Benchmark for β-YF3-type YbF3

Formation energy
- calculated, r2SCAN: -4.123 eV/atom
- experiment: -1570 kJ/mol, or -4.068 eV/atom (formation enthalpy, 298 K)
- experiment: -1655 kJ/mol, or -4.288 eV/atom (formation enthalpy)
- experiment: -1569.8 kJ/mol, or -4.0675 eV/atom (formation enthalpy)

Electronic dielectric constant
- calculated, r²SCAN shifted to the HSE06 gap: 2.31
- experiment: 2.529 (along a, 295 K, polarized infrared reflectance)

Volume
- calculated, PBEsol: 11.85 Å³/atom
- calculated, SCAN+rVV10: 10.98 Å³/atom
- calculated, r2SCAN: 11.82 Å³/atom
- experiment: 11.68 Å³/atom (diffraction)

Density
- calculated, PBEsol: 8.056 g/cm³
- calculated, r2SCAN: 8.08 g/cm³
- experiment: 8.2 g/cm³ (293 K)
- experiment: 8.168 g/cm³ (orthorhombic YF3 type, X-ray density, X-ray diffraction)